Computed values

rhombohedral Ag4Pd3(0001) [R-3m] was studied in r2SCAN meta-GGA, where its electron work function equals 4.54 eV.
monoclinic silicon monotelluride (SiTe) [C2/m] was studied in r²SCAN+rVV10, where its magnetic moment equals 0.00 μB/atom.
Within r2SCAN meta-GGA, Ca2CdS3 [Fdd2] is found to have a theoretical minimum direct band gap of 3.20 eV.
Within r2SCAN meta-GGA, hexagonal NiSr2Ge3 [P6/mmm] is found to have a V/N of 23.5 Å3/atom.
Within r²SCAN+rVV10, triclinic In24PdAs7Se24 [P1] is found to have a heat of formation of -0.54 eV per atom.
Within HSE06 hybrid DFT, rhombohedral W3HfRb2O12 [R-3m] is found to have a theoretical energy gap of 3.97 eV.
hexagonal Th5CSb3 [P6_3/mcm] was studied in r2SCAN meta-GGA, where its shear modulus of elasticity equals 51 GPa and its E equals 128 GPa.
Within r2SCAN meta-GGA, GdVO4 [I41/a] is found to have a heat of formation of -3.23 eV per atom.
Within G0W0 with spin-orbit coupling, rhombohedral WLa6O12 [R-3] is found to have a theoretical energy gap of 4.95 eV.
Within vdW-DF3-opt2, Lu(SH)S [Cmc21] is found to have a heat of formation of -1.35 eV per atom.
The (100) surface of orthorhombic dinickel germanide (Ni2Ge) [Pnma] was studied in r2SCAN meta-GGA, where its r2SCAN molecular adsorption energy of NH3 equals -1.12 eV.
When Sm2O2Te (I4/mmm) is measured, the volume is 20.23 Å³/atom (diffraction). tetragonal Sm2O2Te [I4/mmm] was studied in r2SCAN meta-GGA, where its V/N equals 20.5 Å3/atom.
Within r2SCAN meta-GGA, monoclinic Au2La6C [P2_1/c] (remark: another defect is cheaper) is found to have a minimum site-exchange energy of two unlike atoms of 2.78 eV.
orthorhombic CoRe5 [Cmmm] was studied in r2SCAN meta-GGA, where its bulk modulus B equals 359 GPa.
Within r2SCAN meta-GGA, orthorhombic Ga2Sc5Te2 [Cmce] is found to have a heat of formation of -0.99 eV per atom.
Within a fit to the RPA's screening (on r²SCAN's bands), tetragonal ordered Mg0.75Hg0.25Te [I-42m] is found to have a screening wavenumber of 1.10 Å⁻¹.
Fe3Ni3B2 [P21] was studied in r2SCAN meta-GGA, where its minimum site-exchange energy of two unlike atoms equals -0.17 eV.
Within r2SCAN meta-GGA, the (111) surface of TiW7 [P4/mmm] is found to have an electron work function of 4.15 eV.
In the lab, SrAl2O4 (P21) shows an optical gap of 6.5 eV (onset of fundamental absorption in VUV spectra). SrAl2O4 [Cmcm] was studied in HSE06 hybrid DFT, where its theoretical energy gap equals 5.48 eV.
Within r²SCAN+rVV10, hexagonal Pb3CuZr5 [P6_3/mcm] is found to have a shear modulus of elasticity of 69 GPa and an E of 172 GPa.
Within r2SCAN meta-GGA, orthorhombic Al2Th2C3 [Pnnm] is found to have a V/N of 15.8 Å3/atom.
Cu2HgSiTe4 [I-42m] was studied in HSE06+D3, where its theoretical energy gap equals 0.95 eV.
Within HSE06 with spin-orbit coupling where it matters, at 300 K, tetragonal SnIn2ZnP4 [I-42m] is found to have a HSE06 density-of-states hole mass mdh of 0.70 m0.
Within GGA-PBEsol, tetragonal ScNiBa2PO3 [P4/nmm] is found to have a theoretical density of 5.67 g/cc, a formation energy ΔEcp relative to the most competing phases of -8 meV atom⁻¹ and a density of states at the Fermi level of 0.20 per eV per atom.